| crystal | space group | case | measured | theory | result |
|---|---|---|---|---|---|
| Zn2Hg2SeTe3(11-20) slab | No. 156 | thickness t = 4.4 Å | - | HSEsol | electron affinity 3.35 eV |
| IrBaNaH6 | No. 216 | point defect Va_Ba⁰, calculated in a cell of 72 atoms | - | PBEsol | net spin moment of the cell 2 μB; largest spin moment on one atom 0.235 μB |
| NiCo3Zr4Si4 | No. 6 | - | - | PBEsol | density of states within about 0.4 eV of the Fermi level 0.705 states/eV per atom; energy of mixing from ZrCoSi and ZrNiSi in the Pnma structure 5.008 meV/atom |
| Heusler Co2MnSi | No. 225 | point defect Ag_Si, 1 out of 8 | - | r2SCAN | density of states within about 0.4 eV of the Fermi level 0.429 states/eV per atom; spin polarisation near the Fermi level 41.44 %; net spin moment of the cell 37.7 μB; largest spin moment on one atom 3.230 μB |
| AlYO3 | No. 62 | point defect C_O (5-fold site), 1 out of 24 | - | MS-B86bl | calculated widest gap near the Fermi level 2.951 eV; calculated gap between filled and empty levels 1.355 eV |
| CoMg2Br6 | No. 162 | sheet, 2-layer slab | - | rev-vdW-DF2 | magnetic moment 0.33 μB/atom |
| B20 RuGe | - | point defect C_Ge, 1 out of 16 | undoped RuGe (B20 cubic, P213): band gap 0.15 eV (ceramic, electrical resistivity) | LC-ωPBE | calculated widest gap near the Fermi level 4.655 eV; calculated gap between filled and empty levels 4.655 eV |
| HfTi4C5 | C2/m | neutral C vacancy (next to 2 Hf and 4 Ti), 30-atom cell | - | PBEsol | density of states within about 0.4 eV of the Fermi level 0.204 states/eV per atom |